When AlScIn$_2$N$_4$ (space group R3m, no. 160) is calculated with PET-OMat-S+D3(BJ) (machine-learned potential) (remark: without LO-TO splitting), the top zone-centre optical mode is 648 cm^-1.
When α-tin (space group Fd$\bar{3}$m, no. 227) (+2% uniaxial strain along [111], other dimensions held) is calculated with r2SCAN (remark: without LO-TO splitting), the top zone-centre optical mode is 184 cm^-1. As measured, Sn (diamond cubic (alpha-Sn), Fd-3m) has a highest zone-centre phonon of 198 cm⁻¹ (film, 300 K, Raman spectroscopy).
We ran rev-vdW-DF2 on rock-salt titanium mononitride (space group Fm$\bar{3}$m, no. 225) (remark: without LO-TO splitting) and found that its top zone-centre optical mode is 526 cm^-1.
When B1 lithium bromide is calculated with PBEsol (remark: without LO-TO splitting), the top zone-centre optical mode is 181 cm^-1. As measured, LiBr (Fm-3m) has a highest zone-centre phonon of 170 cm⁻¹ (film, far-infrared transmission).
We ran PBEsol on B1 rubidium chloride (at 2 GPa) (remark: without LO-TO splitting) and found that its top zone-centre optical mode is 141 cm^-1. In experiments on RbCl (Fm-3m), the highest zone-centre phonon is 118 cm⁻¹ (film, far-infrared transmission).
When LiPdIn$_2$ (space group Fm$\bar{3}$m, no. 225) is calculated with LDA (remark: without LO-TO splitting), the top zone-centre optical mode is 320 cm^-1.
We ran PBEsol on B$_3$N$_2$P (space group I$\bar{4}$m2, no. 119) (remark: without LO-TO splitting) and found that its top zone-centre optical mode is 1035 cm^-1.
We ran PBEsol on rock-salt calcium sulphide (+0.8% biaxial strain in the (111) plane) (remark: without LO-TO splitting) and found that its top zone-centre optical mode is 226 cm^-1. Experimentally, unstrained CaS (Fm-3m) has a highest zone-centre phonon of 232 cm⁻¹ (infrared spectroscopy).
When HfTaNb$_2$C$_4$ (space group P4/mmm, no. 123) is calculated with MACE-MPA-0 (machine-learned potential) (remark: without LO-TO splitting), the top zone-centre optical mode is 602 cm^-1.
When rock-salt calcium selenide (space group Fm$\bar{3}$m, no. 225) is calculated with PBEsol (remark: without LO-TO splitting), the top zone-centre optical mode is 182 cm^-1. Experimentally, it has a highest zone-centre phonon of 168 cm⁻¹ (single crystal, infrared reflection).
We ran PBEsol on hcp zinc (at 8 GPa) (remark: without LO-TO splitting) and found that its top zone-centre optical mode is 183 cm^-1. As measured, Zn (hcp, P63/mmc) at ambient pressure has a highest zone-centre phonon of 4.57 THz (80 K, Γ3+ mode).
We ran revPBE on tetragonal diplatinum silicide (-3% biaxial strain in the (001) plane) (remark: without LO-TO splitting) and found that its top zone-centre optical mode is 338 cm^-1.
We ran PBEsol on niobium phosphide (space group I4$_1$md, no. 109) (remark: without LO-TO splitting) and found that its top zone-centre optical mode is 390 cm^-1. Experimentally, NbP (I41md) has a highest zone-centre phonon of 391 cm⁻¹ (single crystal, Raman at room temperature).
When ScInN$_2$ (space group R3m, no. 160) is calculated with PET-OMAD-S (machine-learned potential) (remark: without LO-TO splitting), the top zone-centre optical mode is 587 cm^-1.
When sodium titanium disulfide (space group R$\bar{3}$m, no. 166) is calculated with PBEsol (remark: without LO-TO splitting), the top zone-centre optical mode is 398 cm^-1.
When VFe2Cd (space group Fm-3m) is calculated with PBEsol (remark: doubtful; without LO-TO splitting), the top zone-centre optical mode is 258 cm^-1.